DFT results

Task: estimate the r2SCAN result for β-CrPO4 in Cmcm (remark: not the ground state).
Answer: volume 10 Å³ per atom
Experimentally, CrPO4 (Imma) has a volume of 11.74 Å³/atom (diffraction).

Q: What does r2SCAN give for HfWTi2O8 in Pmm2, orthorhombic (+1.5% biaxial strain in the (001) plane)?
A: The computed band gap is 0.0 eV.

Q: What does LAK give for LiAg2PS4 in I-42m?
A: The mean electron effective mass is 1.18 electron masses.

Q: What does PBEsol give for Fe2PtPdNi4 in Amm2, orthorhombic (-0.5% uniaxial strain along [001])?
A: The longest distance from Fe to its first shell of neighbours is 2.669 Å and the mean transverse strain is 0.184 %.

Task: estimate the PBEsol result for Co3PtPd8Ni4 in R3m, rhombohedral (at 4 GPa).
Answer: change in volume -1.761 %

Q: What does SevenNet-l3i5 (machine-learned potential) give for CaZn3O4 in R3m, rhombohedral (-2.4% uniaxial strain along [11-20])?
A: The volume is 14 Å³ per atom.

Q: What does PET-OMAD-S (machine-learned potential) give for Al5InN6 in P31m, trigonal (+1.5% biaxial strain in the (0001) plane)?
A: The energy relative to the unstrained cell is 6.172 meV/atom and the mean in-plane stress, positive in tension is 5.729 GPa.

Task: estimate the r2SCAN result for rock-salt GeS (at 7.5 GPa).
Answer: computed band gap 0.0 eV
As measured, GeS (Pnma) at ambient pressure has a band gap of 1.6 eV.

Q: What does r2SCAN+rVV10 give for PdN6H12O4 in C2/m, monoclinic (+3.6% biaxial strain in the (001) plane, other dimensions held)?
A: The mean distance to the nearest neighbour is 1.120 Å, the shortest distance from H to its first shell of neighbours is 1.017 Å and the longest distance from H to its first shell of neighbours is 1.019 Å.

Q: What does PBE+D4 give for In3AlGa2As6 in P31m, trigonal?
A: The volume is 26 Å³ per atom.

Q: What does PBE+D3(BJ) give for SnC7 in P-6m2, hexagonal?
A: The formation energy is 2.3 eV per atom.

Q: What does PBEsol give for CaAl2ZrO6 in Imm2, orthorhombic (on the lattice of PbAl2ZrO6)?
A: The computed band gap is 3.5 eV.

Task: estimate the LDA result for Cs3IBr2 in P-6m2, hexagonal.
Answer: bulk modulus 16 GPa

Task: estimate the MACE-MPA-0 (machine-learned potential) result for Mg2SSe in P4/mmm, tetragonal (-1.5% uniaxial strain along [110]).
Answer: volume 19 Å³ per atom

Q: What does PBEsol give for HfTiSiGe in Pm, monoclinic (-1% biaxial strain in the (001) plane)?
A: The lattice constant a is 5.118 Å, the lattice constant b is 3.641 Å, the lattice constant c is 7.324 Å, the density is 8.478 g/cm³, the mean distance to the nearest neighbour is 2.529 Å and the shortest distance from Hf to its first shell of neighbours is 2.598 Å.

Task: estimate the PBEsol result for LiNiO2 in P4/mmm, tetragonal (on the lattice of LiTiO2).
Answer: mean distance to the nearest neighbour 1.973 Å and mean distance from the Ni site to its 6 nearest neighbours 2.039 Å

Task: estimate the PBE result for Ni6BSi2 in P-62m, hexagonal (+0.8% biaxial strain in the (10-10) plane).
Answer: computed band gap 0.0 eV

Q: What does LDA give for Ba2ZnBiSb in Ima2, orthorhombic (+2.4% biaxial strain in the (100) plane)?
A: The mean electron effective mass is 0.70 electron masses.

Task: estimate the PBE result for PdCo2 in Immm.
Answer: net magnetic moment 1.3 μB per atom

Task: estimate the PW91 result for antifluorite Na2Te (remark: without LO-TO splitting).
Answer: highest zone-center phonon frequency 158 cm⁻¹

Task: estimate the LDA result for AlB3N2P2 in P3m1 (+2.4% biaxial strain in the (0001) plane).
Answer: density of states within about 0.2 eV of the Fermi level 0.189 states/eV per atom

Q: What does LDA give for a sheet of WMoS4 (+1% uniaxial strain in its plane, at right angles to a shortest lattice vector)?
A: The electron affinity is 4.3 eV.

Task: estimate the PBE result for Ge3C in P3m1, trigonal.
Answer: density of states within about 0.2 eV of the Fermi level 0.120 states/eV per atom

Q: What does RPBE give for AgAu2Pt in F-43m, cubic?
A: The formation energy is 0.0 eV per atom.

Task: estimate the PET-MAD-S 1.6+D3(BJ) (machine-learned potential) result for Na3H6TaO7 in R3.
Answer: volume 10 Å³ per atom

Q: What does PBEsol give for PtPdFe2 in C2/m, monoclinic?
A: The net magnetic moment is 1.6 μB per atom.

Task: estimate the PBE result for La2NiGaSb4 in P-4m2, tetragonal.
Answer: density 7.256 g/cm³, mean distance to the nearest neighbour 2.982 Å, lattice constant a 4.453 Å, lattice constant c 10.31 Å and mean distance from the Ga site to its 4 nearest neighbours 2.736 Å

Q: What does LAK give for NbW2ReS8 in Pmm2, orthorhombic?
A: The computed band gap is 0.8 eV.

Q: What does PBEsol give for BaSrZr2O6 in Pmm2?
A: The bulk modulus is 155 GPa.

Q: What does MACE-MPA-0 (machine-learned potential) give for Pd3Co5Si8 in Cm, monoclinic?
A: The bulk modulus is 171 GPa.

Task: estimate the PBE result for PbZrO3 in I4/m, tetragonal.
Answer: volume 18 Å³ per atom
When PbZrO3 (Pbam) is measured, the volume is 14.27 Å³/atom (100 K, diffraction).

Task: estimate the PBEsol result for Sc4InAlN6 in Cm, monoclinic.
Answer: volume 11 Å³ per atom